At the DFT (PBEsol) level, InMgBiH6 (P3m1) shows a mean atomic volume of 13.6 Å^3/atom.

At the rev-vdW-DF2 level, tungsten molybdenum tin sulfide (W2MoSnS8) (No. 187) shows a mean atomic volume of 19.0 Å^3/atom.

According to DFT (PBEsol), CNbSiV (No. 160) has a mean atomic volume of 12.6 Å^3/atom.

According to PET-OMAD-S (machine-learned potential), intermetallic Hf3ZrMo8 (No. 160) (+1.6% (0001) biaxial strain) has a mean atomic volume of 17.8 Å^3/atom.

According to DFT (PBE), AgCuBr2 (P3m1) (+1.5% biaxial strain in the (0001) plane) has a mean atomic volume of 27.4 Å^3/atom.

At the DFT (PBEsol) level, strontium gold selenide (SrAu2Se4) (No. 88) shows a mean atomic volume of 25.2 Å^3/atom.

According to PET-MAD-S 1.6+D3(BJ) (machine-learned potential), In5PAs4 (I-4) (-1% uniaxial strain along [100]) has a mean atomic volume of 27.4 Å^3/atom.

According to DFT-LDA, calcium gallium tin hydride (CaGaSnH) (No. 156) has a mean atomic volume of 18.9 Å^3/atom. When it is measured, the volume is 20.68 Å³/atom (diffraction).

At the DFT (PBE) level, intermetallic Fe2RuPd2Ni3 (No. 25) (-1.5% (010) biaxial strain) shows a mean atomic volume of 12.6 Å^3/atom.

According to SevenNet-l3i5 (machine-learned potential), yttrium scandium gallium nitride (YSc2GaN4) (No. 166) (ordered R-3m structure with 20% unlike-atom pairs) has a mean atomic volume of 11.9 Å^3/atom.

At the DFT-LDA level, Cd2ZnS3 (I-4m2) (+2% uniaxial strain along [100]) shows a mean atomic volume of 22.0 Å^3/atom.

According to PET-OMAD-S (machine-learned potential), hafnium titanium nitride (HfTi3N2) (No. 38) (+1% (010) biaxial strain) has a mean atomic volume of 13.0 Å^3/atom.

At the DFT-LDA level, α-Ga2O3 (R-3c) (-0.75% uniaxial strain along [1-100]) shows a mean atomic volume of 9.6 Å^3/atom. As measured, unstrained Ga2O3 (C2/m) has a volume of 10.44 Å³/atom (273 K, diffraction).

According to DFT (PBE), GeNiPtSi (No. 4) has a mean atomic volume of 14.4 Å^3/atom.

According to GFN1-xTB (tight binding), GeN8Si5 (No. 82) (-0.8% (001) biaxial strain) has a mean atomic volume of 10.6 Å^3/atom.

According to DFT (PBE), KBBF (BBe2F2KO3) (No. 155) (-0.75% (0001) biaxial strain) has a mean atomic volume of 12.3 Å^3/atom. Experimentally, unstrained BBe2F2KO3 (R32) has a volume of 11.78 Å³/atom (diffraction).

According to r2SCAN meta-GGA, AgIn (P4/mmm) has a mean atomic volume of 20.4 Å^3/atom.

According to PET-MAD-S 1.6 (machine-learned potential), hafnium tantalum oxide (HfTaO4) (No. 166) (-0.5% strain applied along the [0001] axis) has a mean atomic volume of 10.5 Å^3/atom.

At the rev-vdW-DF2 level, FeSe (ferrous selenide) (No. 67) shows a mean atomic volume of 18.3 Å^3/atom. Measurements on FeSe (P4/nmm) find a volume of 19.66 Å³/atom (295 K, diffraction).

According to GFN1-xTB (tight binding), indium gallium aluminum arsenide (In3Ga3Al2As8) (No. 156) (-1.2% (0001) biaxial strain) has a mean atomic volume of 23.7 Å^3/atom.

According to AM05, GeSi14Sn (No. 111) has a mean atomic volume of 21.2 Å^3/atom.

At the PBE+D3(BJ) level, Al4SSe3 (No. 156) (remark: doubtful) shows a mean atomic volume of 23.8 Å^3/atom.

At the DFT (PBEsol) level, ZrO2 (zirconium oxide) (No. 137) (+2.4% (001) biaxial strain) shows a mean atomic volume of 11.5 Å^3/atom. In experiments on unstrained ZrO2 (P42/nmc), the volume is 11.16 Å³/atom (diffraction).

According to PET-OMAD-S+D3(BJ) (machine-learned potential), GeSc2SeTe3 (No. 44) has a mean atomic volume of 25.4 Å^3/atom.